{"compound": "LaRuSn2", "space_group": "Cmcm", "method": "DFT-r2SCAN", "ΔEf [eV per atom]": -0.58}
{"compound": "Fe3Al", "space_group": "P2/m", "method": "DFT-r2SCAN", "ΔEf [eV per atom]": -0.14, "experimental value": "Fe3Al (Fm-3m): formation enthalpy = -78 kJ/mol (assessed experimental data)"}
{"compound": "YRh₃In₂", "space_group": "P3̄m1", "method": "DFT-r2SCAN", "ΔEf [eV per atom]": -0.71}
{"compound": "Al₂VO₄(OH)₃", "space_group": "C2/m", "method": "DFT-r2SCAN", "ΔEf [eV per atom]": -2.34}
{"compound": "PaFeH₆", "space_group": "R3̄m", "method": "DFT-r2SCAN", "ΔEf [eV per atom]": -0.29}
{"compound": "C₆H₇BrO₄", "space_group": "P2₁", "method": "r2SCAN+rVV10", "ΔEf [eV per atom]": -0.48}
{"compound": "Na₆NiO₄", "space_group": "Cc", "method": "r2SCAN+U", "ΔEf [eV per atom]": -1.36}
{"compound": "Os₂OF₈", "space_group": "C2/m", "method": "r2SCAN+rVV10", "ΔEf [eV per atom]": -1.82}
{"compound": "Cr₂Ge₂O₇", "space_group": "C2/m", "method": "r2SCAN+U", "ΔEf [eV per atom]": -2.01}
{"compound": "SbO(PO₄)", "space_group": "C2/c", "method": "DFT-r2SCAN", "ΔEf [eV per atom]": -1.94}
{"compound": "ordered ZrTe₀.₅Se₁.₅", "space_group": "C2/m", "method": "r2SCAN+rVV10", "ΔEf [eV per atom]": -1.44}
{"compound": "Ba5Si2Te", "space_group": "I4/mcm", "method": "DFT-r2SCAN", "ΔEf [eV per atom]": -0.79}
{"compound": "SmPdSb2", "space_group": "P4/nmm", "method": "DFT-r2SCAN", "ΔEf [eV per atom]": -0.92}
{"compound": "MnAuF₆", "space_group": "C2/c", "method": "r2SCAN+U", "ΔEf [eV per atom]": -1.93}
{"compound": "ZnMn₂O₄", "space_group": "I4₁/a", "method": "r2SCAN+U", "ΔEf [eV per atom]": -1.95, "experimental value": "ZnMn2O4 (hetaerolite, I41/amd): formation enthalpy = -1337 kJ/mol (298.15 K)"}
{"compound": "Pd₈Si₂Sb", "space_group": "C2/m", "method": "DFT-r2SCAN", "ΔEf [eV per atom]": -0.56}
{"compound": "Eu₃Au", "space_group": "Pnma", "method": "DFT-r2SCAN", "ΔEf [eV per atom]": -0.49}
{"compound": "Sc₂RuGeSi", "space_group": "C2/m", "method": "DFT-r2SCAN", "ΔEf [eV per atom]": -0.94}
{"compound": "Sr₄MnN₄", "space_group": "P1̄", "method": "DFT-r2SCAN", "ΔEf [eV per atom]": -0.78}
{"compound": "YIr₃Cu₂", "space_group": "P6/mmm", "method": "DFT-r2SCAN", "ΔEf [eV per atom]": -0.33}
{"compound": "Zr₅C₄N", "space_group": "Immm", "method": "DFT-r2SCAN", "ΔEf [eV per atom]": -1.23}
{"compound": "Y₂Co₃Ru₃B₄", "space_group": "P2/m", "method": "DFT-r2SCAN", "ΔEf [eV per atom]": -0.46}
{"compound": "In5Al", "space_group": "Cm", "method": "DFT-r2SCAN", "ΔEf [eV per atom]": 0.07}
{"compound": "LiCeMg2Ge2", "space_group": "P-3m1", "method": "DFT-r2SCAN", "ΔEf [eV per atom]": -0.61}